Computed values

compound & symmetry & case & functional & result & experiment \\
\hline
LaLuO3 & Imma & - & MACE-MPA-0 (machine-learned potential) & modulus of rigidity (Hill average) 63.44 GPa; VRH Young's modulus 164.5 GPa; Poisson's ratio (Voigt–Reuss–Hill average) 0.296; polycrystalline longitudinal elastic wave velocity v$_l$ 5.199 km s⁻¹; transverse acoustic velocity v$_T$ in polycrystalline form 2.797 km s⁻¹; θ$_D$ from elastic constants 378.5 K & - \\
YScC$_3$N$_6$ & Cm & - & r2SCAN & calculated VBM–CBM gap 2.37 eV & - \\
Rb$_2$O$_8$IBr & I$\bar{4}$m2 & - & DD-r2SCANH & calculated smallest valence-to-conduction band gap at the same k-point 7.106 eV & - \\
K8AgAuBr6 & Immm & - & PET-OMAD-S (machine-learned potential) & wavenumber of the lowest-lying optical phonon at the Brillouin zone centre (negative if imaginary) 27.40 cm⁻¹ & - \\
C$_6$H$_8$N$_2$S$_2$ & P2$_1$/c & 4.5 GPa & HSE06+D3(BJ) & calculated smallest valence-to-conduction band gap at the same k-point 2.137 eV & - \\
C$_6$H$_4$ClN$_3$ & P$\bar{1}$ & 1 GPa & r2SCAN+D3(BJ) & first-shell N bond distance (max.) 1.396 Å; ΔV/V$_0$ -5.742 % & - \\
alpha-NbO2 & I41/a & - & HSE06 & volume per atom 11.6 Å3/atom & volume 11.72 Å³/atom (diffraction) \\
Ni$_3$Se$_4$ & R$\bar{3}$m & - & TM & electronic density of states near the Fermi level (within about 0.2 eV) 0.414 states/eV per atom & - \\
monoclinic Ag$_2$CO$_3$ & - & -0.75% [100] uniaxial strain & PBEsol & electron band mass 0.78 m_0 & - \\
CsBe$_4$As$_3$ & P4/mmm & +3% [001] uniaxial strain & r2SCAN & volume per atom 19.3 Å3/atom & - \\
Ba$_2$NiN$_2$ & I4/mmm & - & r2SCAN & volume per atom 21.4 Å3/atom & - \\
RhCoAl$_2$ & P4/mmm & P4/mmm-ordered, unlike-pair fraction 33% & PBEsol & ρ$_{calc}$ 7.329 g/cm³; mean NN distance 2.492 Å & - \\
Rb$_2$WClI$_2$Br$_3$ & Fmm2 & -0.5% [100] uniaxial strain & r2SCAN & electronic density of states near the Fermi level (within about 0.2 eV) 1.172 states/eV per atom & - \\
C$_{20}$H$_8$Br$_2$Mn$_2$O$_8$S$_2$ & P$\bar{1}$ & - & LDA & formation energy -0.35 eV/atom & - \\
Ba$_2$AgAuIn & Pmmm & - & PBEsol & electronic density of states near the Fermi level (within about 0.4 eV) 0.603 states/eV per atom & - \\
Pt$_8$Cu$_3$AgGa$_4$ & Immm & 5 GPa & PBEsol & electronic density of states near the Fermi level (within about 0.4 eV) 0.257 states/eV per atom & - \\